DFT results

| compound | space group | system | theory | remark | result | observed |
|---|---|---|---|---|---|---|
| cubic Cs$_2$AuRhF$_6$ | Fm$\bar{3}$m | at the lattice parameters of Cs$_2$AgRhF$_6$ | HSE06 | - | average nearest-neighbour interatomic distance 2.276 angstrom; mean distance between the gold site and the 6 closest atoms 2.478 angstrom | - |
| tetragonal Ca$_2$Pd$_3$AgGa$_4$ | P$\bar{4}$m2 | (001) biaxial strain, ε = +1% | LDA | - | average DOS within approximately ±0.2 eV of the Fermi level 0.547 states/eV per atom | - |
| tetragonal FeRhPd | P4/nmm | - | MACE-MPA-0 (machine-learned potential) | - | isotropic shear modulus μ (Hill approximation) 74.92 GPa; VRH Young's modulus 197.2 GPa; C$_{11}$ 302.5 GPa; C$_{12}$ 67.35 GPa; C$_{13}$ 152.8 GPa; C$_{33}$ 268.6 GPa | - |
| monoclinic Ir$_2$Ga$_5$ | C2/c | -1% [010] uniaxial strain | GGA-PBEsol | - | calculated band-gap energy 0.0 eV | - |
| L12 TiIr$_3$ | Pm$\bar{3}$m | pressure: 2 GPa | AM05 | - | average DOS within approximately ±0.2 eV of the Fermi level 0.687 states/eV per atom; mean Fermi velocity ⟨v$_F$⟩ 4.819 10⁵ m/s | - |
| NiWSb2 | P63/mmc | - | PBEsol+DMFT | - | largest screened d-shell local moment in the paramagnetic phase 0.033 Bohr magnetons; maximum equal-time d-shell moment 0.947 Bohr magnetons; m*/m$_{band}$ 1.085 | - |
| Cu2MnSiSSe3 | Cm | - | GGA-PBEsol | - | bulk modulus 75 GPa | - |
| NaAlSiO4 | C2 | - | LDA | - | reciprocal of the direction-averaged inverse hole effective mass 7.672 m₀ | - |
| Na2H4BO4Cl | P4/nmm | - | G0W0+BSE | - | binding energy E$_b$ of the lowest-energy direct exciton 1.216 eV; n(589 nm) with excitonic effects 1.575 | refractive index 1.503 (at 589 nm, along c) |
| V3Si5C8 | P3m1 | - | GGA-PBEsol | doubtful: the cells may be in different spin or electronic states, so their differences needn't come from the stated change | magnetic moment per atom 0.0 μ_B/atom | - |
| tetragonal Sr$_2$ZrSnO$_6$ | P4/mmm | - | GGA-PBEsol | - | calculated minimum direct energy gap 2.971 eV | - |
| trigonal Sn$_2$PtS$_3$Se$_3$ | P3m1 | (0001) biaxial strain, ε = -0.8% | r2SCAN+D3(BJ) | - | volume per atom 23 Å^3/atom | - |
| tetragonal Gd$_3$O$_2$F$_4$ | I4/mmm | - | SevenNet-0 (machine-learned potential) | - | volume per atom 13 Å^3/atom | - |
| Co5Pd3 | R3m | - | r²SCAN | - | magnetic moment per atom 1.3 μ_B/atom | - |
| hexagonal TiPtSn | P6$_3$/mmc | - | HSE06 | doubtful: it includes the strain energy of another functional's geometry | formation enthalpy -0.7 eV/atom | - |
| tetragonal Ti$_3$NbCu$_2$ | P4/mmm | (100) biaxial strain, ε = +2.4% | GGA-PBEsol | doubtful | total energy per atom referenced to zero strain -3.370 meV atom⁻¹ | - |